Compound  Space group  System  Theory  Result  experimental value
magnesium orthosilicate  Pbam, no. 55  -  GGA-PBEsol  D_calc 3.777 g cm⁻³; mean NN distance 1.869 angstrom; lattice parameter a 5.005 angstrom; cell parameter along the b axis 8.780 angstrom; lattice constant c 2.815 angstrom; average distance from the Mg site to its 5 nearest neighbors 2.068 angstrom  Mg2SiO4 (forsterite, Pnma): density = 3.21 g/cm³ (given as specific gravity)
bismuth antimonide  F4̄3m, no. 216  -  LDA  D_calc 6.457 g cm⁻³; mean NN distance 3.023 angstrom; lattice parameter a 6.981 angstrom; shortest distance between bismuth and a neighbouring atom 3.023 angstrom  BiSb (R-3m): density = 8.392 g/cm³ (284.15 K, specific gravity of Bi-Sb alloy)
intermetallic Fe₅Cu₃  I4/mmm, no. 139  -  GGA-PBE  D_calc 8.217 g cm⁻³; mean NN distance 2.542 angstrom; lattice parameter a 5.084 angstrom; lattice constant c 7.348 angstrom; average distance from the Fe site to its 12 nearest neighbors 2.561 angstrom  -
scandium indium gallium nitride Sc₈InGaN₁₀  P1̄, no. 2  -  GGA-PBE  D_calc 4.924 g cm⁻³; mean NN distance 2.224 angstrom; lattice parameter a 5.518 angstrom; cell parameter along the b axis 6.404 angstrom; lattice constant c 7.162 angstrom; average distance from the Ga site to its 6 nearest neighbors 2.240 angstrom  -
strontium silver arsenide SrAg₄As₂  R3̄m, no. 166  -  GGA-PBE  D_calc 7.399 g cm⁻³; mean NN distance 2.785 angstrom; lattice parameter a 4.615 angstrom; lattice constant c 24.42 angstrom; average distance from the As site to its 10 nearest neighbors 3.004 angstrom  a = 4.556 Å (single crystal, single-crystal X-ray diffraction)
ordered Ga₀.₅Al₀.₅P  R3m, no. 160  -  GGA-PBEsol  D_calc 3.245 g cm⁻³; mean NN distance 2.361 angstrom; lattice parameter a 3.858 angstrom; lattice constant c 18.90 angstrom; average distance from the P site to its 4 nearest neighbors 2.362 angstrom  -
intermetallic W₃Pt  P2/m, no. 10  -  GGA-PBE  D_calc 19.26 g cm⁻³; mean NN distance 2.680 angstrom; lattice parameter a 5.396 angstrom; cell parameter along the b axis 4.433 angstrom; lattice constant c 5.553 angstrom; conventional-cell β 104.2 deg  -
MoW3  Fm-3m  -  GGA-PBEsol  D_calc 17.24 g cm⁻³; mean NN distance 2.726 angstrom; lattice parameter a 6.296 angstrom; average distance from the Mo site to its 8 nearest neighbors 2.726 angstrom  -
SnPtS4  P2/m  -  PBE+D3(BJ)  D_calc 6.123 g cm⁻³; mean NN distance 2.430 angstrom; lattice parameter a 5.283 angstrom; cell parameter along the b axis 3.630 angstrom; lattice constant c 6.252 angstrom; conventional-cell β 90.75 deg  -
HfVSe4  P21/c  -  GGA-PBEsol  D_calc 7.079 g cm⁻³; mean NN distance 2.490 angstrom; lattice parameter a 6.680 angstrom; cell parameter along the b axis 6.421 angstrom; lattice constant c 6.598 angstrom; conventional-cell β 115.3 deg  -
molybdenum rhenium selenide MoReSe₄  P6̄m2, no. 187  -  PBE+D3(BJ)  D_calc 8.527 g cm⁻³; mean NN distance 2.527 angstrom; lattice parameter a 3.262 angstrom; lattice constant c 12.64 angstrom; average distance from the Mo site to its 6 nearest neighbors 2.527 angstrom  -
ordered Al₀.₂₅In₀.₇₅N  Pmm2, no. 25  -  PBE+D3(BJ)  D_calc 6.243 g cm⁻³; mean NN distance 1.988 angstrom; lattice parameter a 3.480 angstrom; cell parameter along the b axis 5.287 angstrom; lattice constant c 6.179 angstrom; average distance from the In site to its 3 nearest neighbors 2.077 angstrom  -
MoSiC2  P3m1  P3m1 order with 12% unlike pairs  GGA-PBE  D_calc 5.280 g cm⁻³; mean NN distance 1.947 angstrom; lattice parameter a 3.129 angstrom; lattice constant c 21.97 angstrom  -
TaTiS2Se2  P3m1  -  PBE+D3(BJ)  D_calc 6.266 g cm⁻³; mean NN distance 2.487 angstrom; lattice parameter a 3.371 angstrom; lattice constant c 24.29 angstrom; average distance from the Ti site to its 6 nearest neighbors 2.492 angstrom  -
ordered Sn₀.₂₅Si₀.₇₅  Pmma, no. 51  -  r²SCAN  D_calc 3.643 g cm⁻³; mean NN distance 2.420 angstrom; lattice parameter a 3.990 angstrom; cell parameter along the b axis 8.127 angstrom; lattice constant c 5.707 angstrom; average distance from the Sn site to its 4 nearest neighbors 2.664 angstrom  -
intermetallic MnFeCoNi  P3m1, no. 156  -  GGA-PBEsol  D_calc 9.333 g cm⁻³; mean NN distance 2.384 angstrom; lattice parameter a 2.445 angstrom; lattice constant c 7.851 angstrom; average distance from the Co site to its 12 nearest neighbors 2.443 angstrom  -
ordered WSe₁.₅Te₀.₅  P6̄m2, no. 187  P3m1 order with 15% unlike pairs  PBE+D3(BJ)  D_calc 9.701 g cm⁻³; mean NN distance 2.583 angstrom; lattice parameter a 3.331 angstrom; lattice constant c 26.08 angstrom  -
ScSb3Se3Te3  Cm  -  PBE+D3(BJ)  D_calc 6.049 g cm⁻³; mean NN distance 2.811 angstrom; lattice parameter a 19.50 angstrom; cell parameter along the b axis 4.086 angstrom; lattice constant c 7.148 angstrom; conventional-cell β 96.84 deg  -
galena (lead(II) sulfide)  -  -  GGA-PBEsol  D_calc 7.758 g cm⁻³; mean NN distance 2.947 angstrom; lattice parameter a 5.895 angstrom; average distance from the S site to its 6 nearest neighbors 2.947 angstrom  density = 7500 kg/m³, or 7.5 g/cm³ (cubic, 299 K), a = 5.91 Å (rock-salt, 298 K)
NaH  Fm-3m  -  GGA-PBEsol  D_calc 1.449 g cm⁻³; mean NN distance 2.396 angstrom; lattice parameter a 4.791 angstrom; average distance from the H site to its 6 nearest neighbors 2.396 angstrom  density = 1.396 g/cm³ (rock-salt), a = 4.89 Å (rock salt)
ordered Cs₀.₅Rb₀.₅Cl  R3̄m, no. 166  -  GGA-PBE  D_calc 2.939 g cm⁻³; mean NN distance 3.413 angstrom; lattice parameter a 4.865 angstrom; lattice constant c 23.91 angstrom; average distance from the Cl site to its 6 nearest neighbors 3.445 angstrom  -
NiAs-type CoS  P63/mmc  -  GGA-PBEsol  D_calc 6.355 g cm⁻³; mean NN distance 2.285 angstrom; lattice parameter a 3.302 angstrom; lattice constant c 5.035 angstrom; average distance from the S site to its 6 nearest neighbors 2.285 angstrom  density = 5.45 g/cm³ (sulfur-rich CoS1+x, x = 0.04-0.13), a = 3.37, c = 5.14 Å (β, NiAs type)
SnSiO4  C2  -  GGA-PBE  D_calc 3.106 g cm⁻³; mean NN distance 1.713 angstrom; lattice parameter a 5.316 angstrom; cell parameter along the b axis 9.414 angstrom; lattice constant c 9.008 angstrom; average distance from the Sn site to its 4 nearest neighbors 1.945 angstrom  -
Ce₂NAs  P3m1, no. 156  -  GGA-PBEsol  D_calc 6.126 g cm⁻³; mean NN distance 2.441 angstrom; lattice parameter a 3.969 angstrom; lattice constant c 7.334 angstrom; average first-shell bond length around the Ce site 2.356 angstrom  -